CePtIn in P-62m (+0.5% biaxial strain in the (0001) plane) was studied in LDA, where its volume per atom equals 21.4 Å3/atom.
hexagonal La2O2S in P-3m1 (+0.75% biaxial strain in the (0001) plane) was studied in RPBE, where its volume per atom equals 20.8 Å3/atom. Experiment gives unstrained La2O2S (P-3m1) a volume of 19.70 Å³/atom (diffraction).
ordered Mg0.2Zn0.8O in Cm, No. 8 ((100)-plane biaxial strain: -2.4%) was studied in MACE-MPA-0 (machine-learned potential), where its volume per atom equals 12.1 Å3/atom.
Within MS2, ordered Sn0.2Ge0.1Si0.7 in Imm2, No. 44 is found to have a volume per atom of 22.9 Å3/atom.
Within rSCAN, the Bi-Ga compound BiGa in Fm-3m, No. 225 is found to have a volume per atom of 26.3 Å3/atom.
tetragonal BaO2 in I4/mmm, No. 139 was studied in LDA, where its volume per atom equals 15.7 Å3/atom. Experiment gives it a volume of 16.33 Å³/atom (diffraction).
Within PBE, the Sm-Mn-Ni compound Sm2Mn15Ni2 in R-3m, No. 166 is found to have a volume per atom of 13.3 Å3/atom.
the Mo-Co compound Mo2Co in Fm-3m, No. 225 (1.5 GPa) was studied in SevenNet-0 (machine-learned potential), where its volume per atom equals 15.6 Å3/atom.